Computed values

| crystal | symmetry | observed | functional | remark | net spin moment [μB/atom] |
|---|---|---|---|---|---|
| NaCl-type ytterbium phosphide | - | - | vdW-DF2 | - | 0.00 |
| orthorhombic LFP | Pnma, orthorhombic | saturation moment per atom 0.6286 μB (orthorhombic olivine, single crystal, in a saturating field, 5 K, pulsed-field magnetization) | optB86b-vdW | in its own antiferromagnetic order | 0.00 |
| triclinic CuSO4·5H2O | P-1, triclinic | - | DFT (r2SCAN) | - | 0.05 |
| B20 MnSi | P213 | saturation moment per atom 0.2 μB (cubic B20, single crystal, SQUID magnetometry) | DFT (PBEsol) | - | 0.46 |
| SmCrO3 | Pnma | - | vdW-DF3-opt2 | in its own antiferromagnetic order; 4f moments left out | 0.00 |
| orthorhombic La4FeSb2Se10 | Pbcm, orthorhombic | - | r2SCAN+D4 | in its own antiferromagnetic order | 0.00 |
| orthorhombic BaFe2Se3 | Pnma, orthorhombic | - | r2SCANh | in its own antiferromagnetic order | 0.00 |
| NbMn2 Laves phase | - | - | vdW-DF-cx | in its own antiferromagnetic order | 0.00 |
| C15 NbCo2 | - | - | LAK | - | 1.53 |
| perovskite YTiO3 | Pnma | saturation moment per atom 0.16 μB (orthorhombic GdFeO3-type perovskite, single crystal, magnetometry) | rVV10 | - | 0.20 |
| orthorhombic CsCeCdSe3 | Cmcm, orthorhombic | - | revPBE | in its own antiferromagnetic order | 0.00 |
| L12 trinickel aluminide | - | net moment 0.0563 μB/atom (at a low temperature) | vdW-DF3-opt2 | - | 0.18 |
| orthorhombic Eu3In2P4 | Pnnm, orthorhombic | - | optB88-vdW | - | 2.32 |
| cubic molybdenum antimonide | Im-3m, cubic | - | PBE+U | in its own antiferromagnetic order | 0.00 |
| γ-TiAl | P4/mmm | - | hybrid DFT (HSE06) | in its own antiferromagnetic order | 0.00 |
| filled skutterudite LaFe4Sb12 | - | - | r2SCAN+D4 | in its own antiferromagnetic order | 0.00 |
| A15 niobium-germanium | - | - | B3LYP | - | 0.00 |
| monoclinic hexavanadium tridecaoxide | C2/m, monoclinic | - | r2SCAN+rVV10 | - | 0.21 |
| hexagonal VCo3 | P63/mmc, hexagonal | - | r2SCAN+rVV10 | - | 0.47 |
| copper metaborate CuB2O4 | - | - | r2SCANh | - | 0.10 |
| cubic Laves phase TaCo2 | - | - | r2SCAN+D3 | - | 1.03 |
| tetragonal gadolinium dicarbide | I4/mmm, tetragonal | - | DFT (LDA) | in its own antiferromagnetic order | 0.00 |
| tetragonal Nb5Ge3 | - | - | revPBE | - | 0.00 |
| distorted rutile molybdenum dioxide | - | - | RPBE | - | 0.00 |